First-principles data

the study of a defect (r2SCAN, against HSE06's band edges) gives a Cu_i center in BeAl2SiN4 in I-42m, no. 121 a defect formation energy (DFE) with E_F at the center of the band gap, under defect-favoring growth conditions of 2.84 eV and an interstitial incorporation energy of copper from its elemental phase, with the Fermi level at the centre of the band gap of 2.84 eV.

r²SCAN predicts that EuAg8Hg15Ga8S32 in P-4, no. 81 has a formation energy from the elements of -0.48 eV/atom.

HSE06 predicts that Ba3Hf2TaNbO12 in Cmmm, no. 65 has a formation energy from the elements of -3.25 eV/atom.

r²SCAN predicts that LaIrS3 in Pnma, no. 62 has a compression modulus of 103 GPa.

r²SCAN gives a (001) slab of Ta2W3Zn in P4/nmm, no. 129 a specific surface energy of 0.84 J m-2.

r²SCAN gives Na3SrNb4O12 in R-3c a calculated density of 4.86 g cm⁻³, an energy relative to competing phases of 12 meV atom⁻¹, an E_coh of 6.09 eV/atom and a Fermi-level density of states of 0.16 per eV per atom.

r2SCAN+rVV10 predicts that RbY2AsTe2 in P-3m1, no. 164 has a formation energy from the elements of -1.68 eV/atom.

r²SCAN gives Ti8VB18 in P6/mmm, no. 191 a rigidity modulus of 266 GPa and a Young's modulus of 597 GPa.

HSE06 gives Bi4ThO12 in P-31m, no. 162 a computed energy gap of 2.58 eV.

r²SCAN gives LuB3C3 in P6_3/mcm, no. 193 a compression modulus of 168 GPa.

HSE06 gives (NH4)4KMgZn6In2F21 in P1 a computed lowest direct bandgap of 4.93 eV and a computed E_g (with SOC) of 4.69 eV.

HSE06 gives KNiAlH6 in Imma, no. 74 a computed lowest direct bandgap of 2.56 eV.

r²SCAN predicts that Pt6PbSn in Fm-3m, no. 225 has a calculated density of 18.57 g cm⁻³, an E_coh of 5.27 eV/atom and a Fermi-level density of states of 0.30 per eV per atom.

r2SCAN+rVV10 gives a (101) slab of orthorhombic SnS in Pnma, no. 62 a VBM depth below vacuum of 4.62 eV. Measurements on SnS (Pnma) find an ionisation energy of 4.71 eV (single crystal, 300 K, XPS).

r²SCAN predicts that TaW2Pd in P4_2/mmc, no. 131 has a net magnetic moment μ of 0.00 μB/atom.

r²SCAN gives RuGe8Te2 in P-3m1, no. 164 a compression modulus of 74 GPa.

HSE06 predicts that La2O2Te in P-3m1, no. 164 has a computed lowest direct bandgap of 2.14 eV, a computed E_g (with SOC) of 1.73 eV, a calculated density of 6.48 g cm⁻³ and an energy relative to competing phases of 108 meV atom⁻¹.

r²SCAN predicts that La2Mo3S12 in P-42_1m, no. 113 has a formation energy from the elements of -0.93 eV/atom.

r²SCAN gives Ba13Au14Bi14 in P-3m1, no. 164 a net magnetic moment μ of 0.00 μB/atom.

r²SCAN predicts that TaWCN in Pmm2, no. 25 has a compression modulus of 379 GPa.

r2SCAN+D4 predicts that Ta4VO5(AsO4)5 in P4/n, no. 85 has a rigidity modulus of 64 GPa and a Young's modulus of 151 GPa.

r²SCAN gives Sn5As6 in R-3m, no. 166 (spin-unpolarized) a formation energy from the elements of -0.01 eV/atom.

r²SCAN gives the (110) surface of ScCu2Al in Fm-3m a specific surface energy of 1.60 J m-2.

HSE06+D3 gives W(N3)6 in P-3, no. 147 a computed energy gap of 2.83 eV.

a learned potential, on slabs that it relaxed and DFT didn't predicts that LiBSe2 in P-4m2, no. 115 (face: (0 0 1)) has an area-weighted surface energy of the Wulff shape (MLIP-relaxed slabs, no DFT relaxation) of 0.24 J m-2, an area fraction of the dominant facet family in the Wulff shape (MLIP-relaxed slabs, no DFT relaxation) of 58 %, a flatness of the Wulff construction from slabs optimized with a machine-learned interatomic potential and not with DFT of 1, an equilibrium morphology elongation (slabs optimised with an ML potential, not with DFT) of 1.3, a sphericity Ψ of the Wulff construction from slabs optimized with a machine-learned interatomic potential and not with DFT of 0.91 and an area fraction of {001} facets in the Wulff shape (MLIP-relaxed slabs, no DFT relaxation) of 0.00 %.

r²SCAN gives Sb2O3 in Cmcm, no. 63 a volume per atom of 20.4 Å³ per atom. As measured, Sb2O3 (Fd-3m) has a volume of 17.17 Å³/atom (diffraction).

r2SCAN+U predicts that KCa6V4O17 in R-3m, no. 166 has a computed energy gap of 1.64 eV.

DD-r2SCANH with spin-orbit coupling gives Ba3(BO3)P in P6_3/mmc, no. 194 an offset of the lowest direct gap above the band gap computed with DD-r²SCANH of 0.19 eV.

r²SCAN predicts that a (10-12) slab of WCo5 in P6_3/mmc, no. 194 has a vacuum work function of 4.76 eV.

r²SCAN gives Fe3Ga2 in C2/m, no. 12 a calculated density of 8.05 g cm⁻³, an E_coh of 4.01 eV/atom and a Fermi-level density of states of 0.471 per eV per atom.

HSE06 gives Ag2HgSnTe4 in I-42m, no. 121 a computed energy gap of 0.27 eV.

r²SCAN gives orthorhombic BeSiN2 a formation energy from the elements of -1.39 eV/atom.